First-principles data

With DFT-PBE, we obtain for Ga2AlP2As [No. 156] a calculated band gap of 1.2 eV.
With hybrid DFT (HSE06), we obtain for ZnCdTeSe [Pmm2] a calculated band gap of 1.4 eV.
When GaAlO3 (alloy, R-3c) is measured, the band gap is 6.45 eV (film, XPS energy-loss onset). Calculations on the (100) facet of beta-GaAlO3 [No. 12] (11.8 Å film) with DFT-PBE yield a calculated band gap of 3.0 eV.
Calculations on a sheet of In2SeS [No. 164] (2 layers) with hybrid DFT (HSE06) yield a calculated band gap of 2.0 eV.
Calculations on the (11-20) facet of CrMnTe2 [No. 160] (8.9 Å film) with DFT-PBEsol yield a calculated band gap of 0.0 eV.
With DFT-PBEsol, we obtain for the (100) facet of ReGe2 [No. 12] (12.0 Å film) a calculated band gap of 0.0 eV.
In experiments on bulk BP (zinc blende, F-43m), the band gap is 2.0 eV. Calculations on the (11-20) facet of wurtzite boron monophosphide (14.4 Å film) with DFT-PBE yield a calculated band gap of 0.8 eV.
With HSE06@PBE, we obtain for the (010) surface of InGa2P3 [Imm2] (17.7 Å film) a calculated band gap of 1.5 eV.